DFT results

LiNaTeO4 (space group I-4) / SCAN0 / volume 16 Å³ per atom
AlGa3N4 (space group P-43m), (001) plane strained biaxially by +0.8% / r²SCAN / volume 11 Å³ per atom
Ag2RuW (space group I-4m2) / PET-OMat-S (machine-learned potential) / volume 16 Å³ per atom
AlIn3As2Sb2 (space group Cmm2), uniaxial strain ε = -0.5% along [010] / SevenNet-l3i5 (machine-learned potential) / volume 31 Å³ per atom
CoO (cobalt monoxide) (space group R3m) / TM / volume 11 Å³ per atom; vs experiment: CoO (Fm-3m): volume = 9.68 Å³/atom (diffraction)
Al2Na2PoTe3 (space group Fmm2) / PET-MAD-S 1.6 (machine-learned potential) / volume 30 Å³ per atom
NaBr3 (space group P-1) / HSE06 / volume 36 Å³ per atom
ZnNiPtZr (space group Imm2) / PBEsol / volume 15 Å³ per atom
WAl2 (space group Cmcm) / MS-B86bl / volume 15 Å³ per atom
Cu3Ru5 (space group Amm2) / r2SCAN+SOC / volume 13 Å³ per atom
LiCsS (space group P-6m2) / PBEsol / volume 26 Å³ per atom
RbCdBiI6 (space group P312), at 1.5 GPa / LDA / volume 39 Å³ per atom
orthorhombic-I zirconium dioxide / MACE-MPA-0 (machine-learned potential) / volume 12 Å³ per atom; vs experiment: ZrO2 (P21/c): volume = 11.88 Å³/atom (diffraction)
Au2RbPSe4 (space group I222), at p = 1.5 GPa / PET-OMat-S (machine-learned potential) / volume 28 Å³ per atom
CuHgSTe (space group R3m) / MACE-MPA-0 (machine-learned potential) / volume 26 Å³ per atom
AlGa3P3N (space group Pmm2) / HSE06 / volume 18 Å³ per atom
SrCsAs (space group P4/nmm) / r²SCAN / volume 42 Å³ per atom
BiAsSeTe2 (space group R-3m) / r2SCAN+rVV10 / volume 30 Å³ per atom
CsHS (cesium hydrogen sulfide) (space group P2_1/m) / HSE12 / volume 32 Å³ per atom
AlInN2 (space group Pmn21) / vdW-DF2 / volume 14 Å³ per atom
In2SrBa2As2P2 (space group Cm) / HSE06 / volume 29 Å³ per atom
PbZnCu2Se4 (space group I-4), at p = 4 GPa / PET-OMat-S (machine-learned potential) / volume 23 Å³ per atom
Pb4CdS5 (space group Immm) / r²SCAN / volume 25 Å³ per atom
Zr2Ir (space group I4/mcm) / PBEsol / volume 20 Å³ per atom
V2SiO5 (space group I4_1/amd) / PBEsol / volume 11 Å³ per atom
CdTa2Cl6 (space group C2/m) / rVV10 / volume 24 Å³ per atom
RhCdTlCl6 (space group P312) / HISS+SOC / volume 29 Å³ per atom
Pt2SrBaGe6 (space group Amm2), uniaxial strain ε = -0.5% along [001] / r2SCAN+SOC / volume 21 Å³ per atom
Ni2HfSc (space group Cmmm) / r²SCAN / volume 16 Å³ per atom
RbTl3Si2Se6 (space group P1) / PBEsol / volume 29 Å³ per atom
In2Ga3As2Sb3 (space group R3m) / PBEsol / volume 28 Å³ per atom
GaCuC4N4 (space group P-43m) / r²SCAN / volume 20 Å³ per atom